First-principles data

Crystal, Space group, Method, Average volume per atom [Å³/atom], measured
SrAlSi, "P-6m2, No. 187", r2SCAN, 24.9, -
Li, Fm-3m, AM05, 20.8, volume 21.35 Å³/atom (diffraction)